{"compound": "ordered Mg0.25Cd0.25Hg0.5Se", "space_group": "P3m1", "system": "P3m1 atomic arrangement with 10% mixed pairs", "method": "PET-OMat-S (machine-learned potential)", "E_rel (reference: P3m1 ordering, 20% unlike pairs) [meV/atom]": -0.879}
{"compound": "Bi2Pt", "space_group": "C2/m", "method": "SevenNet-l3i5 (machine-learned potential)", "average volume per atom [Å³/atom]": 26.6, "lab value": "Bi2Pt (Pa-3): volume 25.08 Å³/atom (diffraction)"}